Computed values

PBE gives SrGa2ZrO6 (R32) a hole mass (harmonic mean over directions) of 2.198 m_e.

PBE gives Hf₄ZrN₅ (No. 166) (-1.5% biaxial strain in the (0001) plane) a volume of 11.5 Å³/atom.

PBE predicts that LaBi₂FeO₆ (No. 146) has a largest spin moment on one atom of 3.728 μB.

PBE predicts that InAl₂NP₂ (No. 156) has a lowest optical phonon at the zone centre (negative if imaginary) of 62.53 cm⁻¹.

HSE03 gives Ga₅AlAs₅Sb (No. 156) a theoretical smallest direct gap of 0.311 eV.

r²SCAN gives KCoF₃ (No. 123) (at 3 GPa) a net moment of 0.00 μB/atom.

PBE gives LuNi₄B (No. 191) a net moment of 0.00 μB/atom.

LDA predicts that Ag (No. 12) (-1.2% biaxial strain in the (001) plane) has a density of states within about 0.2 eV of the Fermi level of 0.253 states/eV per atom, a mean Fermi velocity of 14.49 10⁵ m/s, an energy relative to the unstrained cell of 1.669 meV/atom and a mean in-plane stress, positive in tension of -1.431 GPa.

PBE predicts that Ge₂Sb₂Te₅ (No. 2) (P-1 order with 61% unlike pairs) has an energy relative to the Cm order of 16.63 meV/atom.

Measurements on unstrained FeF3 (pyrochlore, Fd-3m) find an ordered moment of 3.32 μB (for Fe, neutron diffraction). HSEsol predicts that FeF3 (Pm-3m) (+1.6% biaxial strain in the (001) plane) has a largest spin moment on one atom of 4.424 μB.

Experimentally, NaCuSe (P4/nmm) has a volume of 19.11 Å³/atom (diffraction). LDA gives NaCuSe (No. 129) a volume of 17.5 Å³/atom.

r²SCAN predicts that Mo₄SSe₇ (No. 6) (+1.5% biaxial strain in the (001) plane, other dimensions held) has a theoretical band gap of 0.81 eV.